MgHgZnTe3 in P3m1 was studied in WC, where its mean density of states in a window of roughly ±0.2 eV centred on EF equals 0.499 states/eV per atom.
NiCrO4 in Cmcm (+0.8% biaxial strain in the (001) plane) was studied in MACE-MPA-0 (machine-learned potential), where its volume equals 12.4 Å³/atom. As measured, unstrained NiCrO4 (Cmcm) has a volume of 11.57 Å³/atom (diffraction).
WSiC2 in P63mc (-1% biaxial strain in the (0001) plane) was studied in PBE (remark: without LO-TO splitting), where its highest Γ-point phonon frequency equals 791 cm⁻¹.
LiPt₃ in Pm-3m was studied in r2SCAN, where its volume equals 14.3 Å³/atom.
La₃MnBr₃ in Pm-3m was studied in WC (remark: not the ground state), where its mean density of states in a window of roughly ±0.2 eV centred on EF equals 1.108 states/eV per atom, its spin polarization near EF equals -4.10 % and its largest local magnetic moment (spin contribution) equals 2.756 μB.
Within LDA (VWN), AgBa3N in P63/mmc (remark: doubtful) is found to have a mean density of states in a window of roughly ±0.2 eV centred on EF of 0.780 states/eV per atom.
GeSiCSn in P3m1 (+2.4% biaxial strain in the (0001) plane) was studied in PET-MAD-S 1.6 (machine-learned potential), where its volume equals 19.2 Å³/atom.
WSSe in R3m was studied in PBE+D3(BJ), where its D_calc equals 8.799 g/cm3, its average nearest-neighbor distance equals 2.452 Å, its unit cell dimension a equals 3.219 Å, its c lattice constant equals 18.61 Å and its mean bond length between the W site and its 6 nearest neighbours equals 2.472 Å.
zirconium disilicide (ZrSi₂) in I4/mmm was studied in r2SCAN, where its D_calc equals 4.980 g/cm3, its average nearest-neighbor distance equals 2.656 Å, its unit cell dimension a equals 3.269 Å, its c lattice constant equals 9.198 Å and its shortest interatomic distance involving Zr equals 2.849 Å. In the lab, ZrSi2 (C49, Cmcm) shows a density of 4.9 g/cm³ (x-ray).
Within PBEsol, Pd₂GeSi in Pmc2₁ (applied [001]–[100] shear of +3.6%) is found to have an average nearest-neighbor distance of 2.446 Å, a distance from palladium to the closest atom in its first coordination shell of 2.419 Å and a distance from palladium to the furthest atom in its first coordination sphere of 2.923 Å.
Mo₃ReS₅Se₃ in P3m1 (+0.8% (0001) biaxial strain) was studied in PBE+D3(BJ), where its net spin moment equals 0.04 μ_B/atom.
Within PET-OMat-S (machine-learned potential), InBNP in P3m1 is found to have an E_form of -0.16 eV per atom.
Within LDA, a nanosheet of HfZrSeS₃O₂ (+1% equibiaxial in-plane strain) (remark: doubtful) is found to have a VBM depth below vacuum of 5.38 eV.
Within PBEsol, MnZnS2 in Cm (remark: doubtful) is found to have a CBM effective mass of 1.18 m₀.
Li2NbTaO6 in R3 was studied in PBE, where its E_form equals -2.65 eV per atom.
PbZrO3 in Amm2 (+1.5% uniaxial strain along [010]) was studied in PET-OMat-S (machine-learned potential), where its lowest zone-centre optic mode frequency (negative when imaginary) equals -68.06 cm⁻¹.